Mn2FeTe3 (R-3c), (0001) in-plane biaxial strain of -1.5%; PET-OMat-S (machine-learned potential); mean atomic volume: 21.2 Å^3/atom
GeSi4C4Sn (P3m1); SevenNet-0 (machine-learned potential); mean atomic volume: 13.4 Å^3/atom
rutile titanium dioxide; LDA (remark: doubtful); static dielectric constant: 179.3; vs measured: static permittivity 100 (rutile, static)
TiFeO3 (Cmcm); MACE-MPA-0 (machine-learned potential); mean atomic volume: 10.2 Å^3/atom; vs measured: TiFeO3 (R-3): volume 10.53 Å³/atom (diffraction)